Simulation summary

When AgScO2 (P63/mmc) is calculated with PET-OMat-S+D3(BJ) (machine-learned potential), the V/N is 13.8 Å^3/atom.
When CaMg3 (Pm-3m, #221) is calculated with DFT-PBEsol, the density is 1.776 g/cm³, the mean nearest-neighbour distance is 3.343 Å, the cell length a is 4.727 Å and the avg. NN distance at the Ca site (12 neighbors) is 3.343 Å.
When PtWS2Se2 (C2/m, #12) is calculated with rVV10 (remark: without LO-TO splitting), the highest-frequency Γ mode without LO–TO splitting is 302 cm-1.
When TaNbCo6 (Fm-3m) is calculated with vdW-DF-cx, the formation energy per atom is -0.25 eV/atom.
When AsH (Cm, #8) is calculated with PBEsol+D3 (remark: doubtful: it relaxed to a cell whose proportions differ from the given one's by over 8%), the V/N is 14.7 Å^3/atom.
We ran PET-OMAD-S (machine-learned potential) on CuPdLaCa (F-43m, #216) and found that its arithmetic mean of the Voigt and Reuss shear moduli is 20.49 GPa, its Young's modulus E in the Hill approximation is 55.03 GPa, its stiffness matrix element C11 is 83.61 GPa, its stiffness matrix element C12 is 45.69 GPa, its stiffness matrix element C44 is 21.58 GPa and its VRH Poisson's ratio is 0.343.
Experimentally, ZrBa2O4 (I4/mmm) at ambient pressure has a volume of 17.16 Å³/atom (diffraction). When Ruddlesden-Popper ZrBa2O4 (under an applied pressure of 6 GPa) is calculated with DFT-PBEsol, the V/N is 15.8 Å^3/atom.
We ran DFT-r2SCAN on Ge2C3 (Imma) and found that its V/N is 11.9 Å^3/atom.
We ran DFT-PBEsol on CaHOBr (P63mc, #186) and found that its minimum optical phonon frequency ω_min at the Γ point (imaginary modes negative) is 48.63 cm-1, its one-third of the trace of the high-frequency dielectric tensor is 3.338, its long-wavelength refractive index n∞ averaged over polarisation directions is 1.827 and its optical anisotropy Δn (ne − no) is -0.017.
When L21 SnRu2Ti is calculated with DFT-HSE06 (remark: without LO-TO splitting), the highest-frequency Γ mode without LO–TO splitting is 241 cm-1.
We ran DFT-PBEsol on MgBaOS (P63mc, #186) and found that its minimum optical phonon frequency ω_min at the Γ point (imaginary modes negative) is 52.11 cm-1, its one-third of the trace of the high-frequency dielectric tensor is 4.172, its long-wavelength refractive index n∞ averaged over polarisation directions is 2.043 and its optical anisotropy Δn (ne − no) is -0.097.
We ran DFT-PBEsol on InAg2Ca (Fm-3m, #225) (under an applied pressure of 6 GPa) and found that its average DOS within approximately ±0.2 eV of the Fermi level is 0.416 states/eV per atom and its Fermi velocity averaged over the Fermi surface is 7.975 10⁵ m/s.
We ran DFT-r2SCAN on AlHf2C (R3m, #160) (in the Hf2GaC lattice) and found that its minimum optical phonon frequency ω_min at the Γ point (imaginary modes negative) is 141.3 cm-1.
When NbCrBa2O6 (Fm-3m, #225) is calculated with DFT-r2SCAN (remark: not the ground state), the highest spin moment of any atom is 2.536 Bohr magnetons.
We ran DFT-r2SCAN on Y2C3N6 (C2/m) (remark: doubtful) and found that its directional harmonic mean hole mass ⟨1/mh*⟩⁻¹ is 1.569 m0.
We ran DFT-r2SCAN on Ca3S2Se (P-3m1) (-1.2% biaxial strain in the (10-10) plane) and found that its strain energy per atom is 2.817 meV/atom and its mean in-plane stress σ∥ (positive = tensile) is -1.497 GPa.
When ZrSc2CuO (P4/mmm, #123) is calculated with DFT-PBEsol, the stiffness matrix element C33 is 289.3 GPa, the stiffness matrix element C44 is 64.62 GPa, the isotropically averaged Drude plasma energy is 3.598 eV, the in-plane Drude plasma frequency is 3.103 eV, the ħω_p,c is 4.424 eV and the direction-averaged ρλ is 15.03 10⁻¹⁶ Ω m².
When Ag3Sc2Mg2 (R-3m, #166) (in the Mg2Sc2Pt3 lattice) is calculated with DFT-HSE06, the average DOS within approximately ±0.2 eV of the Fermi level is 0.393 states/eV per atom.
We ran PET-OMat-S (machine-learned potential) on AlIn4P3Sb2 (Imm2, #44) (in the In4AlAs3Sb2 lattice) and found that its minimum optical phonon frequency ω_min at the Γ point (imaginary modes negative) is 39.41 cm-1.
We ran BEEF-vdW on Ag2CuZr (I4/mmm, #139) and found that its formation energy per atom is 0.07 eV/atom.
When TaSnSbO6 (C2, #5) is calculated with DFT-r2SCAN, the density is 7.415 g/cm³, the mean nearest-neighbour distance is 1.953 Å, the cell length a is 17.27 Å, the cell length b is 4.846 Å, the lattice parameter c is 5.541 Å and the β (conventional cell) is 91.31 degrees.
We ran vdW-DF2 on PdCuSb2 (P-3m1) (on the lattice of PdAuSb2) and found that its average DOS within approximately ±0.2 eV of the Fermi level is 0.443 states/eV per atom and its Fermi velocity averaged over the Fermi surface is 6.668 10⁵ m/s.
When InAg2 (Cmcm, #63) ((001) biaxial strain, ε = +0.75%) is calculated with DFT-HSE06, the calculated bandgap energy is 0.00 eV.
We ran DFT-PBEsol on InS (Pnnm, #58) ((001) biaxial strain, ε = +1%) and found that its strain energy per atom is 1.311 meV/atom and its mean in-plane stress σ∥ (positive = tensile) is 0.891 GPa.
We ran DFT (LDA) on InAl5P6 (R3) and found that its directional harmonic mean hole mass ⟨1/mh*⟩⁻¹ is 0.391 m0.
When VTaZnO6 (P1, #1) ((001) biaxial strain, ε = +1%) is calculated with HSE12, the calculated bandgap energy is 4.59 eV.
We ran MACE-MPA-0 (machine-learned potential) on Al2BaAs2 (R-3m, #166) and found that its stiffness matrix element C44 is 40.03 GPa, its VRH Poisson's ratio is 0.257, its longitudinal wave velocity of the polycrystalline aggregate is 4.705 km/s, its shear sound speed (polycrystalline) is 2.690 km/s and its Debye characteristic temperature from elastic data is 297.8 K.
Measurements on SnZnAs2 (I-42d) find a volume of 25.04 Å³/atom (diffraction). We ran DFT-HSE06 on chalcopyrite SnZnAs2 and found that its V/N is 25.5 Å^3/atom.
When CdMg4Te5 (R3m, #160) is calculated with DFT-r2SCAN, the directional harmonic mean hole mass ⟨1/mh*⟩⁻¹ is 0.429 m0.
We ran DFT-PBEsol on ZnCs2O2 (I4/mmm, #139) and found that its calculated bandgap energy is 2.05 eV.
When B2Al3P3Sb2 (R3m, #160) is calculated with DFT-PBEsol, the V/N is 19.5 Å^3/atom.
When Nb3NaO8 (C2/c, #15) is calculated with DFT-r2SCAN, the static k value is 25.2.